Crystal  Space group  System  experiment  Functional  Result
gamma-TiCu  P4/nmm, no. 129  (0 0 1) slab, 17.5 Å thick film  -  DFT (PBEsol)  surface energy 2.73 J/m2
molybdenum disilicide (MoSi2)  Fmmm, no. 69  with +0.75% equibiaxial strain applied parallel to (110)  -  SCAN  density of states within about 0.4 eV of the Fermi level 0.097 states/eV per atom
CaMgH4  P21/m  (100) surface, 11.5 Å film  -  DFT (PBE)  calculated band gap 2.60 eV
CoNiSi4  R-3m  neutral Ni-on-Si antisite (10-fold site), 24-atom cell, from the pure elements  -  PET-OMat-S (machine-learned potential)  formation energy 0.68 eV
Ni2TlS2  I4/mmm, no. 139  (1 0 1) slab, 3.6 Å thick film  -  DFT (PBEsol)  mean distance to the nearest neighbour 2.305 Å; distance between the film's outermost nuclei 2.461 Å; shortest distance between two atoms 2.077 Å
monoclinic calcium carbide-II  -  (0 1 0) slab, 4.1 Å thick film  -  PBE0@PBE  calculated smallest direct gap 5.778 eV
sodium iodide (NaI)  Fm-3m, no. 225  neutral vacant sodium site, periodic cell with 32 atoms  -  DFT (PBEsol)  mean outward shift of the defect site's first shell of neighbours 0.058 Å; largest shift of a host atom 0.058 Å
Si4C3Ge  Cm, no. 8  -  -  DFT (PBE)  lattice constant a 12.38 Å; lattice constant b 3.222 Å; lattice constant c 5.800 Å; density 3.575 g/cm³; mean distance to the nearest neighbour 1.969 Å; β of the conventional cell 117.5 °
SbTiO3  R3m, no. 160  (11-20) slab, 8.5 Å thick film  -  DFT-LDA  magnetic moment 0.03 μB/atom
Al2PAs  R3m, no. 160  -  -  DFT (PBE)  calculated band gap 1.45 eV
wurtzite CdS  P63mc  (10-10) surface, 3.6 Å film  CdS (P63mc): ionisation energy 7.26 eV (photoemission)  DFT (PBE)  ionization potential 5.70 eV
TiSnSe  P3m1, no. 156  indium-on-tin substitution, with 25% indium  -  WC  density of states within about 0.4 eV of the Fermi level 0.617 states/eV per atom
silicon carbide (SiC)  R-3m, no. 166  (11-20) slab, 13.9 Å thick film  -  DFT (PBE)  mean distance to the nearest neighbour 1.720 Å; distance between the film's outermost nuclei 12.57 Å; shortest distance between two atoms 1.357 Å
CsCl-type CoFe  -  (1 1 0) slab, 12.1 Å thick film  -  DFT (PBE)  mean distance to the nearest neighbour 2.436 Å; distance between the film's outermost nuclei 10.15 Å; shortest distance between two atoms 2.370 Å
Mo3Ag2  C2/m, no. 12  -  -  r2SCAN meta-GGA  lattice constant a 13.51 Å; lattice constant b 4.525 Å; lattice constant c 2.624 Å; density 10.43 g/cm³; mean distance to the nearest neighbour 2.624 Å; β of the conventional cell 90.25 °
ZrTiSi2  Pmn21, no. 31  (0 1 0) slab, 13.5 Å thick film  -  DFT (PBE)  work function 2.62 eV